Simulation summary

GGA-PBEsol predicts that Mn₃Ir in No. 194 has an a of 5.107 Å, a c-axis length of 3.996 Å, a density ρ of 13.14 g/cm³, an average nearest-neighbor distance of 2.435 Å, a shortest Mn–neighbor distance in the first coordination shell of 2.401 Å and a first-shell Mn bond distance (max.) of 2.706 Å. Measurements on Mn3Ir (L12 (AuCu3 type), Pm-3m) find a density of 11070 kg/m³. r²SCAN gives LuScSi₂O₇ in No. 5 an a of 6.642 Å, a b-axis lattice constant of 8.640 Å, a c-axis length of 4.694 Å, a density ρ of 4.894 g/cm³, an average nearest-neighbor distance of 1.721 Å and a lattice parameter β (conventional cell) of 102.1 degrees. GGA-PBE gives Sn₂CO₆ in No. 21 (under 3 GPa) an a of 5.114 Å, a b-axis lattice constant of 9.056 Å, a c-axis length of 6.215 Å, a density ρ of 3.986 g/cm³, an average nearest-neighbor distance of 1.635 Å and a shortest C–neighbor distance in the first coordination shell of 1.389 Å. GGA-PBE predicts that TiGeSi in No. 22 (uniaxial [001] strain of -1%) has an a of 4.949 Å, a b-axis lattice constant of 8.477 Å, a c-axis length of 8.613 Å, a density ρ of 5.463 g/cm³, an average nearest-neighbor distance of 2.581 Å and a shortest Ti–neighbor distance in the first coordination shell of 2.581 Å. PBE+D3(BJ) gives WReS₂Se₂ in No. 187 ((11-20) biaxial strain, ε = +0.8%) an a of 3.168 Å, a c-axis length of 12.74 Å, a density ρ of 8.926 g/cm³, an average nearest-neighbor distance of 2.473 Å, a shortest W–neighbor distance in the first coordination shell of 2.410 Å and a first-shell W bond distance (max.) of 2.416 Å. GGA-PBE gives TmFe6Co6C6 in R-3m an a of 9.248 Å and a c-axis length of 7.297 Å. GGA-PBE gives ordered Sn₀.₁₂₅Si₀.₃₇₅Ge₀.₅ in No. 160 an a of 4.062 Å, a c-axis length of 39.95 Å, a density ρ of 4.307 g/cm³, an average nearest-neighbor distance of 2.447 Å, a shortest Sn–neighbor distance in the first coordination shell of 2.575 Å and a first-shell Sn bond distance (max.) of 2.677 Å. r²SCAN predicts that a freestanding sheet of stannic oxide has an a of 3.196 Å, an average nearest-neighbor distance of 2.096 Å and a vertical height h between the lowest and highest atoms of 1.988 Å. GGA-PBEsol gives PtCo₂NiSi₈ in No. 123 (under 4 GPa) an a of 5.362 Å, a c-axis length of 5.475 Å, a density ρ of 6.291 g/cm³, an average nearest-neighbor distance of 2.311 Å and a mean distance d_avg of the 8 nearest atoms from the Pt site of 2.432 Å. GGA-PBE gives ordered CuS₀.₅Se₀.₅ in No. 156 an a of 3.888 Å, a c-axis length of 17.12 Å, a density ρ of 5.292 g/cm³, an average nearest-neighbor distance of 2.309 Å, a shortest S–neighbor distance in the first coordination shell of 2.251 Å and a first-shell S bond distance (max.) of 2.385 Å. GGA-PBE gives ordered In₀.₇₅Ga₀.₂₅As in No. 160 an a of 4.305 Å, a c-axis length of 42.16 Å, a density ρ of 5.256 g/cm³, an average nearest-neighbor distance of 2.606 Å, a shortest Ga–neighbor distance in the first coordination shell of 2.493 Å and a first-shell Ga bond distance (max.) of 2.595 Å. GGA-PBEsol predicts that scandium aluminate perovskite in No. 62 has an a of 5.226 Å, a b-axis lattice constant of 7.209 Å, a c-axis length of 4.925 Å, a density ρ of 4.294 g/cm³, an average nearest-neighbor distance of 1.926 Å and a shortest Al–neighbor distance in the first coordination shell of 1.885 Å. When it is measured, a = 5.231, b = 7.2, c = 4.936 Å (293 K, diffraction, on the paper's own axes) and the density is 4.28 g/cm³ (perovskite). GGA-PBEsol gives ordered Si₀.₅Sn₀.₅ in No. 44 an a of 4.195 Å, a b-axis lattice constant of 4.247 Å, a c-axis length of 18.00 Å, a density ρ of 4.561 g/cm³, an average nearest-neighbor distance of 2.536 Å and a shortest Sn–neighbor distance in the first coordination shell of 2.584 Å. GGA-PBE predicts that GeSiO4 in P21/c (+1% uniaxial strain along [001]) has an a of 5.182 Å, a b-axis lattice constant of 4.350 Å, a c-axis length of 5.219 Å, a density ρ of 5.118 g/cm³, an average nearest-neighbor distance of 1.799 Å and a shortest Si–neighbor distance in the first coordination shell of 1.765 Å. GGA-PBE gives MnFeSe₂ in No. 164 (uniaxial [0001] strain of -0.8%) an a of 3.817 Å, a c-axis length of 5.253 Å, a density ρ of 6.732 g/cm³, an average nearest-neighbor distance of 2.519 Å, a shortest Mn–neighbor distance in the first coordination shell of 2.626 Å and a first-shell Mn bond distance (max.) of 2.656 Å. r²SCAN predicts that ThTc₂Si₂ in No. 139 ((001) biaxial strain, ε = -0.8%) has an a of 4.252 Å, a c-axis length of 9.812 Å, a density ρ of 9.063 g/cm³, an average nearest-neighbor distance of 2.585 Å, a shortest Si–neighbor distance in the first coordination shell of 2.420 Å and a first-shell Si bond distance (max.) of 2.593 Å. PBE+U gives LuCoF₆ in No. 132 an a of 4.827 Å and a c-axis length of 8.045 Å. GGA-PBE predicts that Ce₂ZrO₆ in No. 164 ((0001) biaxial strain, ε = -0.8%) has an a of 3.770 Å, a c-axis length of 9.279 Å, a density ρ of 6.796 g/cm³, an average nearest-neighbor distance of 2.262 Å, a shortest O–neighbor distance in the first coordination shell of 2.171 Å and a first-shell O bond distance (max.) of 2.734 Å. r²SCAN predicts that Co₃Sn₃Si in No. 8 ((001) biaxial strain, ε = -1%) has an a of 12.06 Å, a b-axis lattice constant of 3.760 Å, a c-axis length of 5.468 Å, a density ρ of 8.060 g/cm³, an average nearest-neighbor distance of 2.387 Å and a shortest Co–neighbor distance in the first coordination shell of 2.263 Å. r²SCAN gives anhydrite (CaSO4) in Cmcm (-1.6% uniaxial strain along [100]) an a of 6.886 Å, a b-axis lattice constant of 6.233 Å, a c-axis length of 7.011 Å, a density ρ of 3.005 g/cm³, an average nearest-neighbor distance of 1.620 Å and a shortest S–neighbor distance in the first coordination shell of 1.474 Å. When CaSO4 (Cmcm) is measured, a = 6.993, b = 6.242, c = 7.001 Å (diffraction, on the paper's own axes). When unstrained CaSO4 (anhydrite, Cmcm) is measured, the density is 2.98 g/cm³. r²SCAN+D3(BJ) gives B₄N₃P in No. 187 an a of 2.714 Å, a c-axis length of 13.43 Å, a density ρ of 2.253 g/cm³ and an average nearest-neighbor distance of 1.567 Å. r²SCAN gives potassium calcium iodide in No. 127 an a of 8.417 Å, a c-axis length of 6.201 Å, a density ρ of 3.477 g/cm³ and an average nearest-neighbor distance of 3.230 Å. Experimentally, KCaI3 (Cmcm) has a density of 3.81 g/cm³. PBE+D3(BJ) predicts that ordered AlTe₀.₅Se₀.₂₅S₀.₂₅ in No. 156 has an a of 3.860 Å, a c-axis length of 16.46 Å, a density ρ of 3.707 g/cm³, an average nearest-neighbor distance of 2.517 Å, a shortest Se–neighbor distance in the first coordination shell of 2.490 Å and a first-shell Se bond distance (max.) of 2.490 Å. GGA-PBEsol gives Mg₂CdZn₃O₆ in No. 146 (uniaxial [0001] strain of +2.4%) an a of 5.693 Å, a c-axis length of 16.09 Å, a density ρ of 5.000 g/cm³, an average nearest-neighbor distance of 1.987 Å, a shortest Cd–neighbor distance in the first coordination shell of 2.161 Å and a first-shell Cd bond distance (max.) of 2.194 Å. GGA-PBEsol predicts that InGa₂Al₃N₆ in No. 156 (uniaxial [0001] strain of -3%) has an a of 3.222 Å, a c-axis length of 15.18 Å, a density ρ of 5.099 g/cm³, an average nearest-neighbor distance of 1.910 Å, a shortest N–neighbor distance in the first coordination shell of 1.856 Å and a first-shell N bond distance (max.) of 2.151 Å. GGA-PBEsol predicts that CuInW2O8 in C2/c has an a of 9.545 Å, a b-axis lattice constant of 11.63 Å, a c-axis length of 4.979 Å, a density ρ of 8.100 g/cm³, an average nearest-neighbor distance of 1.899 Å and a lattice parameter β (conventional cell) of 91.62 degrees. In the lab, it shows a = 9.658, b = 11.65, c = 4.986 Å (X-ray diffraction, on the paper's own axes). GGA-PBE predicts that Ge3Si3N8 in P-6 has an a of 7.886 Å, a c-axis length of 3.015 Å, a density ρ of 4.236 g/cm³ and an average nearest-neighbor distance of 1.775 Å. GGA-PBEsol predicts that Sc2In3GaN6 in Cm (-1.2% biaxial strain in the (001) plane) has an a of 9.994 Å, a b-axis lattice constant of 4.511 Å, a c-axis length of 6.409 Å, a density ρ of 7.077 g/cm³, an average nearest-neighbor distance of 2.178 Å and a shortest N–neighbor distance in the first coordination shell of 2.111 Å. r²SCAN+D3(BJ) predicts that ZnC2S4 in P21/c has an a of 6.288 Å, a b-axis lattice constant of 6.100 Å, a c-axis length of 7.579 Å, a density ρ of 2.802 g/cm³, an average nearest-neighbor distance of 1.723 Å and a lattice parameter β (conventional cell) of 117.5 degrees. r²SCAN gives Hg2Zn4Se5Te in P3m1 an a of 4.151 Å, a c-axis length of 20.79 Å, a density ρ of 6.345 g/cm³ and an average nearest-neighbor distance of 2.516 Å. r²SCAN+D3(BJ) predicts that β-H₂CdO₂ ((0001) biaxial strain, ε = +0.5%) has an a of 3.529 Å, a c-axis length of 4.545 Å, a density ρ of 4.960 g/cm³, an average nearest-neighbor distance of 1.237 Å, a shortest H–neighbor distance in the first coordination shell of 0.968 Å and a first-shell H bond distance (max.) of 0.968 Å. As measured, unstrained H2CdO2 (P-3m1) has a = 3.475, c = 4.67 Å. As measured, unstrained H2CdO2 (trigonal, P-3m1) has a density of 4790 kg/m³, or 4.79 g/cm³ (288 K). r²SCAN predicts that ScAl₂B₅N₈ in No. 8 has an a of 9.722 Å, a b-axis lattice constant of 5.660 Å, a c-axis length of 4.913 Å, a density ρ of 3.477 g/cm³, an average nearest-neighbor distance of 1.655 Å and a lattice parameter β (conventional cell) of 110.6 degrees.